PET-MAD-S 1.6 (machine-learned potential) predicts that AsB4P2Sb (space group No. 115) has an elastic constant C44 of 145.3 GPa, a Poisson's ratio (Hill average) of 0.162, a Vickers hardness (empirical estimate) of 18.65 GPa, a longitudinal speed of sound in a polycrystal of 8.153 km/s, a transverse speed of sound in a polycrystal of 5.177 km/s and an elastic Debye temperature of 710.1 K. DFT-PBEsol gives YPtPdIn (space group F-43m) an elastic constant C44 of 44.42 GPa, a Drude plasma energy (mean over directions) of 5.861 eV, a resistivity times mean free path, ρλ (mean over directions) of 10.56 10⁻¹⁶ Ω m², a Poisson's ratio (Hill average) of 0.388, a longitudinal speed of sound in a polycrystal of 3.923 km/s and a transverse speed of sound in a polycrystal of 1.681 km/s. Experimentally, Al3Ti (I4/mmm) has a Poisson's ratio of 0.196 (ultrasonic pulse echo) and a Debye temperature of 681 K (single crystal, 295 K, from elastic constants, ultrasonic velocities). DFT-PBEsol predicts that L12 Al3Ti (space group No. 221) has an elastic constant C44 of 83.36 GPa, a Poisson's ratio (Hill average) of 0.227, a longitudinal speed of sound in a polycrystal of 7.808 km/s, a transverse speed of sound in a polycrystal of 4.638 km/s and an elastic Debye temperature of 614.7 K. PET-OMAD-S (machine-learned potential) gives Ge7S5Se2 (space group No. 166) an elastic constant C44 of 59.86 GPa, a Poisson's ratio (Hill average) of 0.276, a longitudinal speed of sound in a polycrystal of 4.858 km/s, a transverse speed of sound in a polycrystal of 2.701 km/s and an elastic Debye temperature of 331.5 K. MACE-MPA-0 (machine-learned potential) predicts that RuNi2Ga3 (space group P4/mmm) has an elastic constant C44 of 70.64 GPa, a Poisson's ratio (Hill average) of 0.343, a longitudinal speed of sound in a polycrystal of 5.152 km/s, a transverse speed of sound in a polycrystal of 2.520 km/s and an elastic Debye temperature of 358.7 K. MEAM (force field) predicts that Fe2MnNi (space group No. 139) has an elastic constant C44 of 71.96 GPa, a Poisson's ratio (Hill average) of 0.363, a longitudinal speed of sound in a polycrystal of 5.278 km/s, a transverse speed of sound in a polycrystal of 2.449 km/s and an elastic Debye temperature of 360.5 K. PET-OMat-S (machine-learned potential) gives Co3GePdSi3 (space group No. 146) an elastic constant C44 of 69.82 GPa, a Poisson's ratio (Hill average) of 0.325, a longitudinal speed of sound in a polycrystal of 6.059 km/s, a transverse speed of sound in a polycrystal of 3.083 km/s and an elastic Debye temperature of 447.9 K. DFT-PBEsol gives BiCaMg2N (space group No. 123) an elastic constant C44 of 53.11 GPa, a Poisson's ratio (Hill average) of 0.194, a longitudinal speed of sound in a polycrystal of 5.078 km/s, a transverse speed of sound in a polycrystal of 3.129 km/s and an elastic Debye temperature of 385.8 K.